| crystal | symmetry | theory | lattice constant c [angstrom] | experiment |
|---|---|---|---|---|
| Pt2Si | I4/mmm, No. 139 | DFT (r2SCAN) | 5.949 | a = 3.93, c = 5.92 Å (ZrH2 type) |
| ilmenite (FeTiO3) | - | DFT (PBEsol) | 13.870 | a = 5.093, c = 14.055 Å (ilmenite) |
| tetragonal Fe2B | I4/mcm, No. 140 | DFT (PBEsol) | 4.159 | a = 5.109, c = 4.25 Å (CuAl2 type) |
| AlB2-type HfB2 | - | DFT (PBEsol) | 3.455 | a = 3.14, c = 3.47 Å (C32) |
| defect chalcopyrite HgGa2S4 | - | hybrid DFT (HSE06) | 10.333 | c = 10.21 Å (chalcopyrite type, XRD) |
| hexagonal Sc3In | P63/mmc, No. 194 | DFT (r2SCAN) | 5.217 | a = 6.421, c = 5.183 Å (D0_19) |
| orthorhombic GdScO3 | - | DFT (PBE) | 5.510 | a = 5.745, b = 7.931, c = 5.481 Å (orthorhombic perovskite, Pnma setting, powder X-ray diffraction, on the paper's own axes) |
| Ag3CuS2 | I41/amd | DFT (r2SCAN) | 11.994 | a = 8.633, c = 11.743 Å (jalpaite) |
| D022 NbAl3 | I4/mmm | DFT (r2SCAN) | 8.583 | a = 3.841, c = 8.641 Å |